crystal	symmetry	system	method	remark	result	experimental value
TiNbCN	R3m	point defect V_Nb[0], 28-site supercell	r²SCAN+rVV10	-	N(E) within ~0.4 eV of EF 0.272 states/eV per atom	-
BN	-	(110) film, about 9 Å thick, with Ga for the outermost B	GGA-PBE	-	N(E) within ~0.2 eV of EF 0.200 states/eV per atom	-
Hf4Zr2AlGa	Pmm2	-	DFT-LDA	-	calculated bandgap 0.00 eV	-
GdScSi2	Amm2	(010)-oriented surface, 12.5 Å thick film	GGA-PBE	-	mean nearest-neighbor separation 2.650 Å; slab thickness d between the centres of the outermost atoms 10.59 Å; shortest interatomic distance 2.385 Å	-
Sr2HfZrS2O4	I4/m	-	BLYP	doubtful: it includes the strain energy of another functional's geometry	mixing enthalpy with respect to I4/m Sr2HfZrO6 and I4/m Sr2HfZrS6 93.29 meV/atom	-
SnGeSi6	P-42m	Bi substituting for Sn, 1 in 4	SevenNet-0 (machine-learned potential)	-	substitution energy 0.70 eV	-
monoclinic MoTe2	-	-	PBE+D3(BJ)	-	mean interlayer distance 6.582 Å	-
ordered In0.5Ga0.5Se	R3m	-	PBE+D3(BJ)	-	enthalpy of formation -0.49 eV/atom	-
Cu2O	Pn-3m	(111)-oriented surface, 7.3 Å thick film	revPBE	-	calculated bandgap 0.62 eV	bulk Cu2O (Pn-3m): band gap = 2.17 eV (300 K, direct)
In3P2Sb	I-4m2	(100) surface, 8.8 Å film	r²SCAN+D3(BJ)	doubtful: it includes the strain energy of another functional's geometry	E_surf 0.66 J m⁻²	-
ordered Ga0.5Al0.5Sb	R3m	(11-20)-oriented surface, 13.0 Å thick film	rSCAN	doubtful: it includes the strain energy of another functional's geometry	E_surf 0.60 J m⁻²	-
MgCdZn2O4	Cm	(010)-oriented surface, 6.8 Å thick film	MACE-MPA-0 (machine-learned potential)	-	E_surf 0.87 J m⁻²	-
CoNiSi4	Pmmn	-	GGA-PBEsol	-	a-axis lattice constant 3.766 Å; unit-cell edge length b 5.341 Å; lattice constant c 7.544 Å	-
C54 TiSi2	Fddd	(100) surface, 4.8 Å film	GGA-PBE	-	E_surf 1.94 J m⁻²	-
MgNiO2	R-3m	point defect V_O[0], 28-site supercell	r2SCAN meta-GGA	-	average outward displacement of the defect's nearest neighbors -0.013 Å; max. displacement of host atoms 0.130 Å	-
B2 RhAl	Pm-3m	(110)-oriented surface, 6.4 Å thick film	PET-OMAD-S (machine-learned potential)	-	E_surf 1.94 J m⁻²	-
Ca4SnPbO8	P2/m	-	GGA-PBE	-	static dielectric constant 14.3	-
Cd7S5Se2	R3m	point defect Cd_i[0], 42-site supercell	GGA-PBE	-	max. displacement of host atoms 0.419 Å	-
ordered Cd0.2Zn0.8Se	I-4m2	(100)-oriented surface, 4.1 Å thick film	GGA-PBE	-	EA 3.58 eV	-
NiCuAl4	P3m1	point defect Ge_Al (next to 3 Ni), 1-in-16 replacement	GGA-PBEsol	-	substitution energy 0.38 eV	-
Ti5Si3	P63/mcm	neutral Ti vacancy (15-fold site), 32-atom cell	r2SCAN meta-GGA	-	N(E) within ~0.4 eV of EF 0.657 states/eV per atom	-
TiV3O8	Cmmm	point defect Vac_V[0] (site 2 of 2), 24-site supercell	revPBE	-	N(E) within ~0.4 eV of EF 0.068 states/eV per atom; near-EF spin polarization 37.03 %; total magnetic moment per cell 1 μB; largest atomic spin magnetic moment 0.465 μB	-
SiO2	Fddd	point defect Ge_Si, 1-in-12 replacement	DFT-LDA	-	calculated maximum bandgap in the neighbourhood of the Fermi energy 5.110 eV; calculated E_LUMO − E_HOMO 5.110 eV	SiO2 (P3221): optical gap = 8.5 eV (the onset of absorption, not the exciton's peak, at 80 K, by optical absorption, on a single crystal)
Sr2Ca2Bi2O	Imm2	-	GGA-PBEsol	-	cell volume per atom 28.6 A^3/atom	-
NiPt	R-3m	-	PET-OMat-S (machine-learned potential)	-	cell volume per atom 13.5 A^3/atom	-
Sc2AlAs3	Immm	(001)-oriented surface, 17.2 Å thick film	PET-OMat-S (machine-learned potential)	-	E_surf 1.05 J m⁻²	-
In2AlAsSb2	P3m1	(11-20)-oriented surface, 4.4 Å thick film	GGA-PBEsol	-	ionization potential 5.09 eV	-
ordered In0.75Ga0.25N	P3m1	point defect V_Ga[0], 32-site supercell	r2SCAN meta-GGA	-	total magnetic moment per cell 3 μB; largest atomic spin magnetic moment 0.580 μB	-
YSc4N5	R-3m	point defect N_i[0], 30-site supercell	GGA-PBEsol	-	max. displacement of host atoms 0.593 Å	-
LuGe2NbO8	I-4m2	-	WC	-	average electron effective mass 1.86 mₑ	-
hexagonal close-packed Os	-	(10-10)-oriented surface, 7.1 Å thick film	r2SCAN meta-GGA	-	N(E) within ~0.2 eV of EF 1.128 states/eV per atom	-
TaNb3N4O4	Cm	-	GGA-PBEsol	-	mean Ta–neighbor distance (6 nearest neighbors) 2.062 Å; mean Nb–neighbor distance (6 nearest neighbors) 2.049 Å	-